| Crystal | Symmetry | Case | Theory | Remark | Result | expt. |
|---|---|---|---|---|---|---|
| zinc-blende aluminum arsenide | F$\bar{4}$3m, no. 216 | - | PET-MAD-S 1.6 (machine-learned potential) | - | volume per atom 22.9 A^3/atom | volume = 22.67 Å³/atom (diffraction) |
| TiNbN2 | I41/amd | (001) surface, 8.6 Å film | PBEsol | - | work function φ 2.94 eV | - |
| Sb2Se2Te | - | sheet | PBE+D3 | - | E$_{vac}$ − E$_{VBM}$ 5.51 eV | - |
| VWS4 | P-6m2 | neutral S-on-W antisite, 24-atom cell, from the pure elements | PBE+D3(BJ) | - | E$_{form}$ 5.70 eV | - |
| Fe$_{2}$PtNi$_{9}$ | Cmmm, no. 65 | - | SCAN | doubtful: it includes the strain energy of another functional's geometry | ΔE$_{f}$ -0.13 eV atom⁻¹ | - |
| Zr$_{5}$CN$_{4}$(110) | I4/mmm, no. 139 | 6.9 Å thin film | PBE | - | work function φ 2.53 eV | - |
| calcium acetylide(001) | I4/mmm, no. 139 | 6.3 Å thin film | PBEsol | - | γ$_{surf}$ 0.71 J m⁻² | - |
| Y2Sc3AlN6 | C2/m | neutral Sc vacancy (site 2 of 2), 36-atom cell | PBE | - | average nearest-neighbor outward relaxation at the defect site 0.149 Å; displacement d$_{max}$ of the most displaced host atom 0.237 Å | - |
| antimony sulfide iodide | Pnma, no. 62 | - | PBE+D3(BJ) | - | calculated bandgap 1.56 eV | band gap = 1.88 eV |
| K$_{3}$NaTe$_{2}$O$_{6}$ | P$\bar{3}$, no. 147 | - | SCAN | - | electron effective mass m* 1.17 m_0 | - |
| GaSiGe$_{2}$ | P1, no. 1 | neutral Ge$_{i}$, 32-atom host supercell, chemical potentials taken from the elemental phases | PBE+D3(BJ) | doubtful: it includes the strain energy of another functional's geometry | E$_{form}$ 1.23 eV | - |
| Al$_{3}$As$_{3}$N$_{8}$ | Pm, no. 6 | - | PBE | - | D(E) averaged from about 0.4 eV below to about 0.4 eV above E$_{F}$ 0.044 states/eV per atom | - |
| InAlAsSb(11$\bar{2}$0) | R3m, no. 160 | 8.6 Å thin film | PBE+D3(BJ) | - | E$_{vac}$ − E$_{VBM}$ 4.90 eV | - |
| HgZnTe2 | R3m | (11-20) surface, 6.6 Å film | LDA | - | E$_{vac}$ − E$_{VBM}$ 5.22 eV | - |
| TiSnSe4 | P21/m | - | LDA | - | D(E) averaged from about 0.4 eV below to about 0.4 eV above E$_{F}$ 0.327 states/eV per atom | - |
| WSSe | Imm2 | - | PBE+D3(BJ) | - | calculated E$_{g}$^dir 1.375 eV | WSSe (alloy, P63/mmc): optical gap = 1.77 eV (1 layer, micro-photoluminescence peak) |
| YTiGe(100) | P4/nmm, no. 129 | 6.0 Å thin film | PBEsol | - | average distance from each atom to its closest neighbor 2.732 Å; distance between the top and bottom atomic planes of the slab 4.014 Å; closest atom–atom distance 2.605 Å | - |
| Mg$_{2}$Zn$_{4}$SSe$_{5}$ | P3m1, no. 156 | - | PBE | - | ΔE$_{f}$ -0.89 eV atom⁻¹ | - |
| HfZrSe$_{2}$Te$_{2}$ | P3m1, no. 156 | neutral Zr$_{Hf}$, 24-atom host supercell, chemical potentials taken from the elemental phases | PBE+D3(BJ) | - | E$_{form}$ -0.12 eV | - |
| Al$_{5}$GaNP$_{2}$As$_{3}$ | Cm, no. 8 | neutral P$_{As}$ (site 2 of 3), 36-atom simulation cell | r2SCAN | - | average nearest-neighbor outward relaxation at the defect site -0.057 Å; displacement d$_{max}$ of the most displaced host atom 0.068 Å | - |
| ScInN2 | R-3m | (10-10) surface, 4.7 Å film | PBE | - | γ$_{surf}$ 2.35 J m⁻² | - |
| Cd$_{2}$ZnSeSTe | Pmm2, no. 25 | neutral V$_{Zn}$ (next to 2 S and 2 Te), 24-atom simulation cell | PBE | - | average nearest-neighbor outward relaxation at the defect site -0.081 Å; displacement d$_{max}$ of the most displaced host atom 0.203 Å | - |
| PdPtSbSn(11$\bar{2}$0) | P3m1, no. 156 | 6.2 Å thin film | PBEsol | - | γ$_{surf}$ 1.07 J m⁻² | - |
| C40 tantalum disilicide(0001) | - | 4.4 Å thin film | PBEsol | - | average distance from each atom to its closest neighbor 2.561 Å; distance between the top and bottom atomic planes of the slab 2.398 Å; closest atom–atom distance 2.561 Å | - |
| Sc3CoC4 | Immm | (100) surface, 3.4 Å film | r2SCAN | - | calculated bandgap 0.00 eV | bulk Sc3CoC4 (Immm): band gap = 0 eV (a metal, no gap) |
| ZrPtGe | F-43m | (110) surface, 4.3 Å film | HSE06 | doubtful: the step to a band edge, which was taken from another method's bands, may not hold here | E$_{vac}$ − E$_{CBM}$ 3.62 eV | - |
| cubic cadmium telluride(110) | F$\bar{4}$3m, no. 216 | 6.8 Å thin film | PBE | - | γ$_{surf}$ 0.22 J m⁻² | - |
| GaSe | - | neutral Se vacancy in a sheet, 64-atom cell | PBE | - | E$_{vac}$ − E$_{CBM}$ 4.44 eV | - |
| rhombohedral Sn4SeSO6 | R3m | - | PBEsol | - | alloy formation enthalpy from the R$\bar{3}$m parent compounds Sn$_{2}$SO$_{3}$ and Sn$_{2}$SeO$_{3}$ 1.008 meV atom⁻¹ | - |
| WRe | - | film with its surfaces parallel to the (010) planes, ~9 Å slab cut parallel to {110} of the cubic parent structure, with Mn occupying the outermost Re sites | PBE | - | average distance from each atom to its closest neighbor 2.636 Å; height difference Δz between the highest and lowest atoms 6.530 Å; nearest-neighbor distance between a substituted site and the rest of the film 2.698 Å | - |
| Li$_{4}$MoCrO$_{8}$ | Amm2, no. 38 | Zn$_{Li}$ (site 1 of 3), 1/8 substitution | PBEsol | - | net spin magnetisation per cell 1 μ_B; maximum local spin moment 0.671 μ_B | - |
| Ta$_{4}$Fe$_{4}$Bi$_{3}$Sb | P$\bar{4}$3m, no. 215 | - | PBEsol | - | volume per atom 17.8 A^3/atom | - |